ordered Mg₀.₅Zn₀.₅O (No. 156), -1% (0001) biaxial strain / GW (G0W0 from PBE) / calculated band gap E_g: 3.44 eV; vs measured: Mg0.5Zn0.5O (alloy, P63mc): band gap 4.5 eV (film)